First-principles data

At the DFT (r2SCAN) level, AgRh2La2 [P2/m] (-2.4% (001) biaxial strain) (remark: without LO-TO splitting) shows a highest optical phonon frequency at Γ of 153 cm-1.
At the hybrid DFT (HSE06) level, HgBeS2 [Pmc2_1] (remark: without LO-TO splitting) shows a highest optical phonon frequency at Γ of 579 cm-1.
At the DFT (r2SCAN) level, TiY3B8 [P6/mmm] shows an average volume per atom of 11.3 A^3/atom.
At the SevenNet-0 (machine-learned potential) level, GaZnNb4C2 [P-6m2] shows an average volume per atom of 14.8 A^3/atom.
According to DFT (PBEsol), half-Heusler NiZnSb has a D(E) averaged from about 0.2 eV below to about 0.2 eV above EF of 0.372 states/eV per atom, a Fermi-surface average of vF of 8.575 10⁵ m/s, an orientationally averaged unscreened plasma frequency of 6.718 eV and a bulk resistivity × MFP, directional mean of 9.778 10⁻¹⁶ Ω m².
According to rev-vdW-DF2, MoTaS3Te [P3m1] has an average volume per atom of 20.6 A^3/atom.
According to DFT (r2SCAN), GeO2 [Ima2] (uniaxial strain ε = +2% along [100]) has a c of 5.067 Å, a ρ_calc of 3.043 g/cm³ and a mean transverse strain ε_trans of -1.439 %. When unstrained GeO2 (phase not stated) is measured, the density is 4.228 g/cm³ (298 K).
At the hybrid DFT (HSE06) level, Ir3EuB2 [P6/mmm] (remark: without LO-TO splitting) shows a highest optical phonon frequency at Γ of 662 cm-1.
According to DFT (r2SCAN), CaBa3 [P4/mmm] (remark: doubtful) has a room-temperature resistivity of 115.4 μΩ cm.
At the vdW-DF2 level, AlInCuLiTeS3 [P1] shows a theoretical electronic band gap of 0.91 eV.
At the DFT (PBEsol) level, Ti2ZnAl3 [Cmmm] shows an average volume per atom of 15.3 A^3/atom.
According to DFT (PBEsol), Al2In2N3P [Cm] (uniaxial strain ε = +0.5% along [001]) has a theoretical electronic band gap of 0.00 eV.
At the DFT (PBEsol) level, Al3In [C2/m] shows an average volume per atom of 18.6 A^3/atom.
According to SevenNet-0 (machine-learned potential), GaInCu2Se4 [I-4] (uniaxial strain ε = +2% along [110]) (remark: without LO-TO splitting) has a highest optical phonon frequency at Γ of 207 cm-1.
At the DFT (PBEsol) level, PbSnAu2Ag2O4 [C2] (biaxially strained by +1% in the (001) plane, cell otherwise fixed) shows a strain energy of 1.364 meV per atom and a half-trace of the in-plane stress tensor (compression negative) of 1.276 GPa.
At the DFT (r2SCAN) level, InCdVBr6 [P312] shows a lowest zone-centre optic mode frequency (negative when imaginary) of 25.51 cm-1.
According to AM05, NbCo2Si2 [I4/mmm] (remark: without LO-TO splitting) has a highest optical phonon frequency at Γ of 567 cm-1.
According to DFT (PBEsol), VTiSi2C4 [P3m1] (remark: doubtful: the average over energy may be far from the value at the Fermi level itself, and can even change the other way) has a D(E) averaged from about 0.2 eV below to about 0.2 eV above EF of 0.299 states/eV per atom.
At the DFT (PBEsol) level, AlZnY4 [P4/mmm] shows an incompressibility of 53 GPa.
At the optB88-vdW level, RuO2 [P42/mnm] shows a D(E) averaged from about 0.2 eV below to about 0.2 eV above EF of 0.574 states/eV per atom.
At the SCAN level, K2RbCsO4 [C2] shows a conduction-band effective mass of 0.96 mₑ.
According to DFT (PBEsol), Fr2PdH6 [Fm-3m] (at 3 GPa) has a lowest zone-centre optic mode frequency (negative when imaginary) of 55.23 cm-1, an average electronic part of the relative permittivity of 3.382, a directionally averaged long-wavelength refractive index of 1.839 and an optical birefringence (extraordinary minus ordinary) of 0.000.
According to mBJ, ZnCd3O4 [Pm] (sheared by +3.6% between the [001] and [010] axes) has a theoretical electronic band gap of 1.63 eV. When unstrained ZnCd3O4 (alloy, Fm-3m) is measured, the optical gap is 2.8 eV.
At the DFT (r2SCAN) level, Pt3PdZr4Ge4 [P-43m] (remark: without LO-TO splitting) shows a highest optical phonon frequency at Γ of 241 cm-1.